Calculated properties

| crystal | space group | case | method | remark | average volume per atom [Å3/atom] | observed |
|---|---|---|---|---|---|---|
| Cl₆FeKY | P312 | - | PET-OMat-S (machine-learned potential) | - | 30.2 | - |
| Al₄BaCaSe₄Te₄ | C222 | - | N12 | - | 29.8 | - |
| CLa₂Pb₂Ru₂ | C2/m | - | r2SCAN | - | 23.1 | - |
| CaIrLaZn | Amm2 | -1.5% uniaxial strain along [001] | HSEsol+SOC | - | 24.0 | - |
| Sc3Al2N5 | I-4m2 | - | HSE06 | - | 12.7 | - |
| CoZn₂ | C2/m | - | PBEsol | doubtful: it relaxed to a cell whose proportions differ from the given one's by over 8% | 12.1 | - |
| Ag₃PS₄ | I-42m | - | SCAN+rVV10 | - | 21.1 | Ag3PS4 (Pmn21): volume 21.32 Å³/atom (diffraction) |
| CaGe₂Ni | Cmcm | - | SOGGA | - | 17.7 | - |
| TaAsP | P2/c | +1.6% uniaxial strain along [010] | r2SCAN | - | 17.2 | - |
| Zr5Co | Cmmm | - | r2SCAN | - | 20.8 | - |
| F₂NbO₈Ti₂V | Cm | - | r2SCAN | - | 14.8 | - |
| Ru₅W₂ | R-3m | -1.2% biaxial strain in the (0001) plane | PBEsol | - | 13.9 | - |
| Nb₇Ru | Im-3m | +3% uniaxial strain along [001] | PBEsol | - | 17.0 | - |
| Bi₂Pd₂SbSn | Cm | - | BEEF-vdW | - | 26.1 | - |
| HfMo₂Si₈Ti | P2 | - | SevenNet-0 (machine-learned potential) | - | 14.4 | - |
| Co₄Ge₆V | I-42m | - | PBEsol | - | 14.2 | - |
| Sr2InBi5 | I4/mmm | started as Fmmm | PET-MAD-S 1.6 (machine-learned potential) | - | 31.7 | - |
| MgSe₄Sn₂Sr | Imma | Imma order with 46% unlike pairs | r2SCAN | - | 27.0 | - |
| LiAg2F4 | Fd-3m | - | PBEsol | - | 13.6 | - |
| H₆MnRb₃ | Fm-3m | - | PET-OMat-S (machine-learned potential) | - | 17.0 | - |
| InLa₂O₂ | I4/mmm | -1.6% biaxial strain in the (001) plane | PET-OMAD-S (machine-learned potential) | - | 22.8 | - |
| RbMgCrF6 | P312 | - | PET-OMat-S (machine-learned potential) | - | 16.9 | - |
| C₁₂H₁₂CrO₆ | R3 | at 1 GPa | r²SCAN+rVV10 | - | 9.0 | C12H12CrO6 (R3) at ambient pressure: volume 10.30 Å³/atom (293 K, diffraction) |
| Na₂PRb | R3m | - | PBEsol | - | 31.8 | - |
| Al₂CNTa₄ | P-31m | - | PBEsol | - | 13.9 | - |
| Cu₂HgO₄Si | Pmn2₁ | - | MACE-MPA-0 (machine-learned potential) | - | 12.7 | - |
| 1T-TaTe2 | P-3m1 | - | HSE06+D3(BJ) | - | 24.4 | TaTe2 (C2/m): volume 26.32 Å³/atom (diffraction) |
| Mg2TiSiN4 | Pmn21 | +1% biaxial strain in the (001) plane | PET-MAD-S 1.6 (machine-learned potential) | - | 11.6 | - |
| AuS₄Sn₂Y | P2/m | - | r2SCAN | - | 23.0 | - |
| Au₃SbSr₄ | I4/mmm | +2% biaxial strain in the (001) plane | r²SCAN+SOC | - | 29.7 | - |
| PtIn3 | I4/mmm | - | vdW-DF-cx | - | 21.2 | - |
| Ir₃Ru | Pm-3m | - | HSE06 | - | 13.8 | - |